Simulation summary

We ran DD-RSH-CAM on spinel cadmium indium oxide (+2.4% (111) biaxial strain, out-of-plane dimension fixed) and found that its calculated electronic band gap is 3.33 eV. When SrPbSe₂ (C2/m, monoclinic) (lattice fixed to that of SrSnSe₂) is calculated with DFT (PBEsol) (remark: doubtful), the low-frequency dielectric constant is 63.0. When PtCu₂Al (I4̄m2, tetragonal) is calculated with hybrid DFT (HSE06), the atomic volume is 13.2 Å^3/atom. We ran optB88-vdW on ScCdAu₄ (F4̄3m, cubic) and found that its mean density of states in a window of roughly ±0.2 eV centred on EF is 0.632 states/eV per atom. We ran DFT (PBEsol) on MgAl₅ (P6̄2m, hexagonal) (lattice fixed to that of MgGa₅) (remark: doubtful) and found that its electrical resistivity at 300 K is 6.2 μΩ cm. When HgSbO2I (P21/m) is calculated with r2SCAN+D3(BJ), the calculated electronic band gap is 1.88 eV. We ran DFT (PBEsol) on Ti₂PtPdGa₂ (P6̄m2, hexagonal) (external pressure of 16 GPa) and found that its lowest optical-branch frequency at the BZ center (negative for an imaginary mode) is 60.19 cm-1. When Eu2O2Se (P-3m1) (-1% uniaxial strain along [11-20]) is calculated with hybrid DFT (HSE06), the largest local spin magnetic moment μ_spin is 5.972 μ_B, the strain energy per atom is 0.808 meV atom⁻¹ and the stress along the uniaxial loading direction (positive for tension) is -1.442 GPa. We ran DFT (r2SCAN) on Sr2OPo (P4/nmm) and found that its electron effective mass m* is 0.34 m0. When Ca₅Cd (P4/mmm, tetragonal) is calculated with revTPSS, the mean density of states in a window of roughly ±0.4 eV centred on EF is 1.004 states/eV per atom. When Ta2AsP (Pmc21) is calculated with AM05, the atomic volume is 16.4 Å^3/atom. When scandium oxide chloride (Pmmn, orthorhombic) is calculated with rev-vdW-DF2, the atomic volume is 18.6 Å^3/atom. We ran hybrid DFT (HSE06) on SrLaO₄ (Cm, monoclinic) (+0.75% (100) biaxial strain) (remark: without LO-TO splitting) and found that its highest-frequency Γ mode without LO–TO splitting is 1206 cm-1. When Ti2Sn (P63/mmc) (+1.5% biaxial strain in the (0001) plane) is calculated with HSE12, the atomic volume is 18.3 Å^3/atom. When unstrained Ti2Sn (P63/mmc) is measured, the volume is 17.81 Å³/atom (diffraction). We ran OFR2 on CdZn₃SeS₂Te (Cm, monoclinic) and found that its electron effective mass m* is 0.13 m0. We ran DFT (r2SCAN) on InAl₂P₃ (I4̄m2, tetragonal) (external pressure of 8 GPa) and found that its calculated electronic band gap is 1.73 eV. When Au₂AsPO₈ (C2, monoclinic) (+3.6% [010] uniaxial strain) is calculated with DFT (r2SCAN), the c-axis length is 7.748 Å and the calculated density is 5.822 g/cm^3. We ran DFT (PBEsol) on Cd2AlBiO6 (R3) and found that its electron effective mass m* is 0.18 m0. When sodium metaborate (Cmc2₁, orthorhombic) (-3% [010] uniaxial strain) is calculated with PET-OMat-S+D3(BJ) (machine-learned potential) (remark: doubtful: it relaxed to a cell whose proportions differ from the given one's by over 8%), the atomic volume is 13.0 Å^3/atom. When unstrained NaBO2 (R-3c) is measured, the volume is 11.08 Å³/atom (diffraction). We ran DFT (r2SCAN) on RbHgAuS₂ (Cmme, orthorhombic) and found that its harmonic mean of the directional hole effective masses is 0.757 m0. We ran DFT (r2SCAN) on Cu3Au-type Pt₃In and found that its electrical resistivity at 300 K is 21.6 μΩ cm. When HfBC (P6₃/mmc, hexagonal) is calculated with DFT-LDA, the atomic volume is 9.0 Å^3/atom. We ran PET-MAD-S 1.6 (machine-learned potential) on HfCu3SeS3 (R3m) and found that its atomic volume is 21.5 Å^3/atom. When CdI2-type silicon(IV) sulfide (P3̄m1, trigonal) is calculated with HSE06+D3(BJ), the calculated electronic band gap is 2.24 eV. When Ti₃IrCo₂ (P4/mmm, tetragonal) is calculated with BLYP, the mean density of states in a window of roughly ±0.2 eV centred on EF is 1.166 states/eV per atom, the spin polarisation near the Fermi level is 1.49 % and the largest local spin magnetic moment μ_spin is 0.612 μ_B. We ran DFT (r2SCAN) on ScZn₂SbS₃O₃ (P1, triclinic) and found that its electron effective mass m* is 1.04 m0. When Mg₂Y₃Al (P3̄m1, trigonal) is calculated with PET-OMAD-S (machine-learned potential), the elastic stiffness c44 is 22.28 GPa, the Poisson's ratio from the Hill-averaged bulk and shear moduli is 0.272, the polycrystalline longitudinal elastic wave velocity vl is 4.605 km s⁻¹, the speed of sound (shear waves, polycrystal) is 2.578 km s⁻¹ and the Debye characteristic temperature from elastic data is 292.1 K. We ran DFT (PBEsol) on CaAg₂S₂ (P3̄m1, trigonal) and found that its harmonic mean of the directional hole effective masses is 0.357 m0, its Hill shear modulus is 30.30 GPa, its Young's modulus (Voigt–Reuss–Hill average) is 79.57 GPa, its elastic stiffness c11 is 114.0 GPa and its elastic stiffness c12 is 54.94 GPa. We ran DFT (r2SCAN) on Mg₃Zn₂O₅ (C2/m, monoclinic) (-0.75% (010) biaxial strain) and found that its strain energy per atom is 1.266 meV atom⁻¹ and its mean in-plane stress (negative in compression) is -2.882 GPa. When BaAuSn (Imm2, orthorhombic) is calculated with DFT (r2SCAN), the mean density of states in a window of roughly ±0.2 eV centred on EF is 0.315 states/eV per atom, the Drude plasma energy ħω_p averaged over directions is 2.175 eV and the directionally averaged resistivity–mean free path product is 53.20 10⁻¹⁶ Ω m². We ran DFT (r2SCAN) on Rb2ZnF6 (Fm-3m) and found that its atomic volume is 16.6 Å^3/atom. We ran DFT (PBEsol) on α-gallia (-1.2% (101̄0) biaxial strain) and found that its atomic volume is 9.6 Å^3/atom. Measurements on unstrained Ga2O3 (C2/m) find a volume of 10.44 Å³/atom (273 K, diffraction).